[DFT (LDA)] EuZnGeS₄ (space group Fddd, no. 70): mean atomic volume = 20.7 A^3/atom; vs observed: volume = 23.04 Å³/atom (296 K, diffraction)